Simulation summary

When Ta5W (P4/mmm) is calculated with EAM (force field), the volume is 17.6 Å³/atom.

We ran DFT-PBEsol on Ag2HgSnS2Se2 (Fmm2, No. 42) and found that its volume is 25.6 Å³/atom.

We ran r²SCAN+D3(BJ) on RbTaOI4 (C2, No. 5) and found that its volume is 33.9 Å³/atom.

When Mg2SeTe (R-3m) is calculated with WC, the volume is 23.5 Å³/atom.

We ran optB88-vdW on SnVS4 (R3m, No. 160) and found that its volume is 20.2 Å³/atom.

When TlHSe (P-1, No. 2) is calculated with rVV10, the volume is 26.3 Å³/atom.

When SiSn (P-6m2) (at 2 GPa) is calculated with GFN1-xTB (tight binding), the volume is 26.5 Å³/atom.

When MgCdZn2Se2S2 (C2) is calculated with CAM-B3LYP, the volume is 23.6 Å³/atom.

We ran r²SCAN+D3(BJ) on Ti4RhIn (P4/mmm, No. 123) and found that its volume is 16.6 Å³/atom.

We ran PET-MAD-S 1.6 (machine-learned potential) on Mg2SSe (P-4m2, No. 115) (+0.5% biaxial strain in the (100) plane) and found that its volume is 24.6 Å³/atom.

When Rh3P3I5F (P31m) is calculated with PET-MAD-S 1.6+D3(BJ) (machine-learned potential), the volume is 24.4 Å³/atom.

We ran DFT-PBEsol on PtCuAl2 (Cm) and found that its volume is 13.9 Å³/atom.

We ran AM05 on Ta2O5 (C2/m) (-1% biaxial strain in the (100) plane) and found that its volume is 17.8 Å³/atom. In experiments on unstrained Ta2O5 (Pmmm), the volume is 12.73 Å³/atom (diffraction).

We ran DFT-r2SCAN on MoC (Cmcm) (at 8 GPa) and found that its volume is 10.7 Å³/atom.

When tI16-B2CO (at 2.5 GPa) is calculated with vdW-DF2, the volume is 6.7 Å³/atom.

We ran DFT-r2SCAN on Heusler TiFe2Sn (Fm-3m) and found that its volume is 13.4 Å³/atom. Experiment gives it a volume of 14.01 Å³/atom (diffraction).

When BaAgGaSn2 (I4mm, No. 107) is calculated with DFT-PBEsol, the volume is 25.7 Å³/atom.

When Hf3VN4 (P-6m2, No. 187) is calculated with DFT-r2SCAN, the volume is 10.9 Å³/atom.

When AgAlGeS4 (I-4) is calculated with DFT-r2SCAN, the volume is 22.2 Å³/atom.

When Al4TeSeS2 (R3m, No. 160) (at 2 GPa) is calculated with r²SCAN+rVV10+SOC, the volume is 23.5 Å³/atom.

When cesium zirconium chloride (P-3m1, No. 164) is calculated with r²SCAN+D3(BJ)+SOC, the volume is 30.4 Å³/atom. Measurements on Cs2ZrCl6 (Fm-3m) find a volume of 31.50 Å³/atom (diffraction).

We ran rev-vdW-DF2 on TaPd2Cu (I4/mmm, No. 139) and found that its volume is 14.6 Å³/atom.

When Hf3ON (R3m, No. 160) is calculated with DFT-r2SCAN, the volume is 13.9 Å³/atom.

We ran PBEsol+D3(BJ) on Hg3ZnTe4 (R3m, No. 160) and found that its volume is 32.8 Å³/atom.

When Au2Pd2SnSb (R3m, No. 160) is calculated with r²SCAN+SOC, the volume is 20.9 Å³/atom.

We ran DFT-PBEsol on Ba2LaTaO6 (R-3, No. 148) (+1.2% biaxial strain in the (10-10) plane) and found that its volume is 16.0 Å³/atom.

We ran AM05 on Zn2TeSe (P-4m2, No. 115) and found that its volume is 25.3 Å³/atom.

When potassium dichloroiodate (P63/mmc, No. 194) is calculated with r²SCAN+D3(BJ)-ATM, the volume is 40.4 Å³/atom. In the lab, KICl2 (P21/c) shows a volume of 33.47 Å³/atom (diffraction).

When Y4Au3Li (P4/mmm, No. 123) (+2.4% biaxial strain in the (001) plane) is calculated with DFT-HSE06, the volume is 24.5 Å³/atom.

When Pd4AgGaP (P4/mmm, No. 123) is calculated with PET-OMat-S (machine-learned potential), the volume is 15.5 Å³/atom.

We ran HSE12s+SOC on Ca3Zn2P4 (C2/m, No. 12) and found that its volume is 20.6 Å³/atom.

We ran DFT (LDA) on Cs2SCl4IBr (I4mm, No. 107) (remark: doubtful: it relaxed to a cell whose proportions differ from the given one's by over 8%) and found that its volume is 28.1 Å³/atom.